First-principles data

LDA predicts that InAl2N3 (#156) (at 4.5 GPa) has a calculated energy gap of 1.37 eV.
PBEsol predicts that HfZr3Pt2 (#99) has a bulk modulus B0 of 154 GPa.
r2SCAN predicts that BaNbNO2 (P4mm) has a volume of 14.7 Å³ per atom.
HSE06 predicts that SrGa (#12) has a calculated energy gap of 0.00 eV.
r2SCAN+D3(BJ) gives TiS3 (#63) (+1.5% biaxial strain in the (010) plane) a calculated energy gap of 0.46 eV. Experimentally, unstrained TiS3 (P21/m) has a band gap of 0.9 eV (77 K, photocurrent spectroscopy).
MACE-MPA-0 (machine-learned potential) gives HfCrC (#156) a G_Hill of 75.60 GPa, an isotropic Young's modulus in the Voigt–Reuss–Hill (VRH) scheme of 197.2 GPa, a C11 of 298.2 GPa, a C12 of 99.75 GPa, a C13 of 111.6 GPa and a C33 of 269.8 GPa.
PET-MAD-S 1.6 (machine-learned potential) predicts that Lu2CS (#194) has a C44 of 93.69 GPa, a ν (Hill average) of 0.173, an aggregate compressional wave velocity VP of 5.030 km s⁻¹, a vt (polycrystal) of 3.162 km s⁻¹ and a θD from the mean sound velocity of 400.2 K.
r2SCAN predicts that WNiB (#63) has a volume of 10.4 Å³ per atom.
HSE06 gives AlGa2NAs2 (#44) a calculated energy gap of 0.40 eV.
r2SCAN gives Ba3Sr (Cmmm) a volume of 62.7 Å³ per atom.
r2SCAN+SOC predicts that Mg2AgGaTe4 (I-42m) (+1.5% uniaxial strain along [001]) has a volume of 32.4 Å³ per atom.
PBEsol+D3 predicts that MgZn5Se4Te2 (#156) has an E_f of -0.52 eV per atom.